Calculated properties

Crystal  Space group  Functional  Remark  Result  measured
La2O7Zr2  No. 227  r2SCAN  -  theoretical smallest direct gap 4.56 eV  -
ClGaO  No. 129  HSE06+D3  -  theoretical smallest direct gap 2.62 eV; theoretical density 4.46 g/cc  -
KLi2TaTe4  No. 121  HSE06  -  theoretical smallest direct gap 1.53 eV  -
AgNbO7Se2  No. 63  HSE06+D3  -  theoretical smallest direct gap 3.11 eV; theoretical density 5.18 g/cc; energy above the lowest-energy combination of other phases -12 meV/atom  band gap 3.12 eV (powder, 295 K, diffuse reflectance)
H5Li4Na  No. 87  HSE06  -  theoretical smallest direct gap 4.41 eV  -
CsF7InSc  No. 51  HSE06  -  theoretical smallest direct gap 6.74 eV  -
Al2Te3  No. 9  HSE06  -  theoretical smallest direct gap 2.25 eV  Al2Te3 (hexagonal, P63mc): band gap 2.2 eV
AlBe3C3Sc  No. 160  HSE06  -  theoretical smallest direct gap 2.16 eV  -
I2Mo3S6  No. 189  r2SCAN+D4  -  theoretical smallest direct gap 1.42 eV  -
La2S2Te  No. 62  HSE06  -  theoretical smallest direct gap 0.84 eV  -
β-HfIN  -  HSE06  -  theoretical smallest direct gap 2.97 eV  -
S3ScSi  No. 148  r2SCAN  -  theoretical smallest direct gap 1.54 eV  -
SrCdSnS4  I-4  HSE06  -  theoretical smallest direct gap 3.20 eV  -
orthorhombic perovskite O3PbSr  -  r2SCAN+rVV10  -  theoretical smallest direct gap 1.03 eV  band gap 1.76 eV (optical)
IOY  No. 129  HSE06+D3  -  theoretical smallest direct gap 4.63 eV; theoretical density 5.73 g/cc; energy above the lowest-energy combination of other phases -126 meV/atom  -
Li3MgO5Ta  No. 2  r2SCAN  -  theoretical smallest direct gap 4.82 eV  -
TmCuTe2  P3m1  HSE06  4f levels left out  theoretical smallest direct gap 2.14 eV  -
AsNThZn  No. 186  HSE06+D3  -  theoretical smallest direct gap 1.58 eV; theoretical density 8.73 g/cc; energy above the lowest-energy combination of other phases 71 meV/atom  -
Ca3Mg2Sb2Te2  C2/c  HSE06  -  theoretical smallest direct gap 1.72 eV  -
O3-CrLiO2  -  r2SCAN+U  -  theoretical smallest direct gap 3.48 eV  -
cubic CaF2  -  r2SCAN  -  theoretical smallest direct gap 8.29 eV  smallest direct gap 11.7 eV (fluorite, single crystal, Γ15-Γ1 interband transition, above exciton peak, reflection spectra)
Se7Sn4Sr3  No. 5  HSE06  -  theoretical smallest direct gap 1.24 eV  -
Ba2LaNa5O6  No. 8  r2SCAN  -  theoretical smallest direct gap 3.23 eV  -
InLiO4Si olivine  -  HSE06  -  theoretical smallest direct gap 5.17 eV  -
GaH2K  No. 62  HSE06  -  theoretical smallest direct gap 2.35 eV  -
12R-I2Pb  No. 166  HSE06  -  theoretical smallest direct gap 2.94 eV  I2Pb (hexagonal, P-3m1): band gap 2.32 eV (298 K)
CaBeO2  I-42d  HSE06  -  theoretical smallest direct gap 6.75 eV  -
F3HgNa  No. 161  HSE06  -  theoretical smallest direct gap 3.43 eV  -
CuH2Rb  No. 123  HSE06  -  theoretical smallest direct gap 2.99 eV  -
TlI  I4/mmm  HSE06  -  theoretical smallest direct gap 3.21 eV  TlI (Cmcm): band gap 2.8 eV
Ag9GaS5Te  No. 198  HSE06  -  theoretical smallest direct gap 1.05 eV  -
trigonal F6Li2Zr  -  HSE06  -  theoretical smallest direct gap 9.13 eV  -